Computed values

* mercury zinc telluride Hg3Zn2Te5 [#119]: LDA volume 31.2 Å³/atom
* Hg2SiSe3S [#1]: PBEsol+D3(BJ) mean electron mass 0.14 m_e
* Lu2NSeF [#12]: r2SCAN+SOC volume 17.3 Å³/atom
* calcium stannate [#12]: rigid-ion Morse (force field) volume 13.7 Å³/atom; vs measured: CaSnO3 (Pm-3m): volume 10.97 Å³/atom (diffraction)
* MgCuTeF [#129]: PET-MAD-S 1.6 (machine-learned potential) volume 16.8 Å³/atom
* V-Co-Al compound VCo3Al2 [#123], +2.4% uniaxial strain along [001], other dimensions held: PBEsol lowest optical phonon at the zone centre (negative if imaginary) 147.4 cm⁻¹
* Li-Ag-Sn compound Li2AgSn [#216]: LDA volume 16.3 Å³/atom; vs measured: volume 17.58 Å³/atom (diffraction)
* ZnGeN2 [R-3m], -1% biaxial strain in the (10-10) plane: mBJ computed band gap 2.27 eV; vs measured: ZnGeN2 (Pna21): band gap 3.4 eV (vapor-liquid-solid grown, photoluminescence)
* vanadium niobium nitride VNbN2 [#25]: TM volume 9.7 Å³/atom
* copper indium antimonide Cu2InSb2 [#164]: PBEsol bulk modulus 63 GPa
* CsNaPdH2 [I4mm]: HSE06 computed smallest direct gap 1.619 eV
* 2H-tungsten disulfide [#194], -0.75% biaxial strain in the (0001) plane: r2SCAN+rVV10 computed band gap 1.17 eV; vs measured: unstrained WS2 (P63/mmc): band gap 1.4 eV (indirect, bulk)